DFT results

1. Ba3SrSbBr5 (Imm2): r²SCAN mh* (harmonic average over directions) 0.753 m_e, maximum zone-centre vibrational frequency of the computational cell 139.5 cm^-1, energy of mixing ΔE_mix (reference states: Sr₄SbBr₅ and Ba₄SbBr₅, both in space group C2/m) -11.01 meV/atom
2. AgCuIn4 (P4/mmm): MACE-MPA-0 (machine-learned potential) lowest zone-center optical phonon frequency (negative if imaginary) 55.13 cm^-1
3. wurtzite GaP (P6₃mc), 2 GPa: r2SCAN+D4 (remark: without LO-TO splitting) highest-frequency Γ mode without LO–TO splitting 391 cm^-1; vs measured: GaP (zinc blende, F-43m) at ambient pressure: highest zone-centre phonon 367.3 cm⁻¹ (300 K, Raman scattering)
4. strontium calcium oxide Sr₃CaO₈ (P2): SevenNet-0 (machine-learned potential) ΔHf -1.93 eV atom⁻¹
5. silver aluminum indium oxide Ag₂AlInO₄ (C2/m): r²SCAN CBM effective mass 0.39 m_e
6. magnesium chromium oxide MgCrO₂ (P4/mmm): SOGGA (remark: not the ground state) magnetic moment per atom 0.91 Bohr magnetons per atom
7. ilmenite NiTiO3 (R-3), -1.5% uniaxial strain along [0001], other dimensions held: SevenNet-l3i5 (machine-learned potential) (remark: not the ground state) lowest zone-center optical phonon frequency (negative if imaginary) 172.6 cm^-1
8. Ti-Ta-Cr-Mo compound Ti₄Ta₄CrMo (P-1), (001) plane strained biaxially by -3.6%: HSE12 near-Fermi-level density of states (DOS, window half-width ≈ 0.2 eV) 0.727 states/eV per atom, total energy per atom referenced to zero strain 39.76 meV/atom, mean in-plane stress (negative in compression) -10.95 GPa